Computed values

[DFT-PBE] wurtzite InN [P63mc], -2.25% biaxial strain in the (10-10) plane, other dimensions held: ⟨d_NN⟩ = 2.146 Å, min. N–1NN distance = 2.146 Å, largest N–ligand distance in the first coordination shell = 2.154 Å
[mBJ] Mn2SnTiO6 [R3]: calculated minimum direct band gap = 1.766 eV
[DFT-PBE] GeO₇Zn₆ [C2/m]: mean atomic volume = 11 Å^3/atom
[DFT-r2SCAN] Sn2PbSi [R3m]: mean atomic volume = 33 Å^3/atom
[DFT-PBEsol] As₂Ga₃P [Imm2]: calculated minimum direct band gap = 0.848 eV
[DFT-PBE] NiWZr [Imma], spins alternating (110) planes: total magnetic moment per atom = 0.0 Bohr magnetons per atom
[DFT-r2SCAN] wurtzite MgTe [P6₃mc]: mean atomic volume = 34 Å^3/atom; vs expt.: volume 33.00 Å³/atom (diffraction)
[DFT-PBEsol] TiSnS4 [Imma], at 1 GPa: mean atomic volume = 21 Å^3/atom
[PBE+D3(BJ)] GaInSe₂ [P-6m2], -1.6% biaxial strain in the (0001) plane: mean atomic volume = 26 Å^3/atom
[DFT-PBEsol] Al₂LaLuO₆ [I-42m], -2% uniaxial strain along [110]: calculated band-gap energy = 3.7 eV
[DFT-PBEsol] AlNbO₆Sr₂ [P4/mmm], +1.5% uniaxial strain along [100]: mean atomic volume = 12 Å^3/atom
[GFN1-xTB (tight binding)] AlIn₇N₈ [Pm], -0.5% biaxial strain in the (001) plane: elastic strain energy = 0.361 meV/atom, average in-plane normal stress (+ tensile, − compressive) = -0.704 GPa
[PBE+D3(BJ)] I₃Sb, sheet: average in-plane Young's modulus of the sheet = 14.73 N/m
[DFT (LDA)] PbZrCl6 [Pmma] (remark: doubtful: it includes the strain energy of another functional's geometry): formation energy from the elements = -1.4 eV per atom
[LAK] CrN₂W [P3m1] (remark: doubtful): DOS at the Fermi level = 0.503 states/eV per atom
[SevenNet-l3i5 (machine-learned potential)] BC2N [Pmm2]: formation energy from the elements = -0.2 eV per atom